With r2SCAN+D4, we obtain for EuGa2Se4 (Fddd, #70) a lattice constant a of 12.768 Å, a lattice constant b of 21.257 Å and a lattice constant c of 21.477 Å. In experiments on it, a = 12.736, b = 21.336, c = 21.579 Å (diffraction, on the paper's own axes).
Calculations on IrGe (Pnma, #62) with PET-MAD (a learned potential that was trained on r2SCAN), at its own relaxed structure and not DFT's yield a volume of 15.7 Å³ per atom. When it is measured, the volume is 15.37 Å³/atom (diffraction).
Calculations on Cs2Hg3S4 (Ibam) with r2SCAN-L yield a formation energy of -0.69 eV per atom.
With B3LYP, we obtain for KSb5S8 (Pc) (on the r2SCAN+rVV10 structure) (remark: it relaxed far from the starting structure) a calculated band gap of 2.64 eV. In experiments on KSb5S8 (Pc), the optical gap is 1.82 eV (crystalline).